Task: estimate the HSE06+D3 result for CsPbI2Br [Pnma].
Answer: calculated least direct gap 2.37 eV

Q: What does BLYP give for Ag [Fm-3m, #225]?
A: The isotropic shear modulus is 17.3 GPa, the isotropic Young's modulus is 47.9 GPa, the isotropic Poisson's ratio is 0.385, the elastic constant C11 is 82.9 GPa, the elastic constant C12 is 62.7 GPa and the elastic constant C13 is 62.7 GPa.
In experiments on it, the shear modulus is 29 GPa (polycrystal, cast block, average over directions, torsion), the Young's modulus is 82.7 GPa (isotropic), the Poisson's ratio is 0.37 (polycrystal, 295 K), the C11 is 123 GPa and the C12 is 89.7 GPa (single crystal, 293 K, isothermal).

Q: What does HSE06+D3 give for SrB4O7 [Pmn21, #31]?
A: The calculated band gap is 9.32 eV.
Experimentally, it has an optical gap of 10.33 eV (orthorhombic Pmn21, optical absorption edge).

Q: What does PBE0 give for CsBi4Te6 [C2/m]?
A: The calculated least direct gap is 1.38 eV.
Measurements on CsBi4Te6 (C2/m) find a band gap of 0.1 eV (powder, 295 K, infrared diffuse reflectance).

Q: What does OFR2 give for RhAs3 [Im-3]?
A: The volume is 19.0 Å³ per atom.
In experiments on it, the volume is 18.86 Å³/atom (diffraction).

Task: estimate the hybrid DFT (HSE06) result for alpha-NbO2 [I41/a, #88].
Answer: energy of formation -2.65 eV per atom
Measurements on NbO2 (I41/a) find a formation enthalpy of -796 kJ/mol, or -2.75 eV/atom (298 K, thermochemical tables).

Q: What does vdW-DF3-opt2 give for LaPdBi [F-43m, #216]?
A: The lattice constant a is 6.896 Å.
Experiment gives it a = 6.82 Å.

Q: What does MACE-MPA-0 (a learned potential that was trained on PBE), at its own relaxed structure and not DFT's give for β-Na2S2 [P63/mmc]?
A: The volume is 22.8 Å³ per atom.
Experimentally, Na2S2 (R-3m) has a volume of 26.23 Å³/atom (diffraction).

Q: What does MS2 give for buetschliite (K2Ca(CO3)2)?
A: The bulk modulus is 49 GPa.
In experiments on it, the bulk modulus is 46.9 GPa (single crystal, 295 K, single-crystal and powder synchrotron XRD in a diamond anvil cell).

Task: estimate the r2SCAN+rVV10 result for B2 HfRu [Pm-3m].
Answer: cohesive energy 7.56 eV per atom

Q: What does HSEsol give for Ba4B11O20F [Cmc21, #36]?
A: The calculated band gap is 6.70 eV.

Q: What does DFT-PBEsol give for ErBiW2O9 [Pnma]?
A: The volume is 13.5 Å³ per atom.
Measurements on it find a volume of 13.79 Å³/atom (293 K, diffraction).

Task: estimate the HSE06+D3 result for rutile NiF2 (remark: D3 may have made this false).
Answer: Debye temperature 457 K
As measured, it has a Debye temperature of 461.9 K (rutile, 300 K, from elastic constants, from Hill average sound velocities at room temperature, ultrasonic pulse).

Q: What does B3LYP give for GaMo4S8 [F-43m]?
A: The volume is 18.8 Å³ per atom.
In the lab, it shows a volume of 17.77 Å³/atom (diffraction).

Q: What does DFT-PBE give for beta-SiC?
A: The bulk modulus is 213 GPa.
In the lab, SiC (F-43m) shows a bulk modulus of 227 GPa (3C, Raman).

Q: What does BEEF-vdW give for scheelite-type CaMoO4 [I41/a]?
A: The isotropic shear modulus is 33.6 GPa, the isotropic Young's modulus is 86.4 GPa, the isotropic Poisson's ratio is 0.286, the elastic constant C11 is 123 GPa, the elastic constant C12 is 45.3 GPa and the elastic constant C13 is 42.3 GPa.
In experiments on it, the shear modulus is 40 GPa (tetragonal, single crystal, 298 K, Hill average of single-crystal constants, adiabatic, ultrasonic pulse), the Young's modulus is 103 GPa, the Poisson's ratio is 0.29, the C11 is 143.92 GPa (single crystal), the C12 is 64.8 GPa (single crystal, 293 K) and the C13 is 48.43 GPa (single crystal).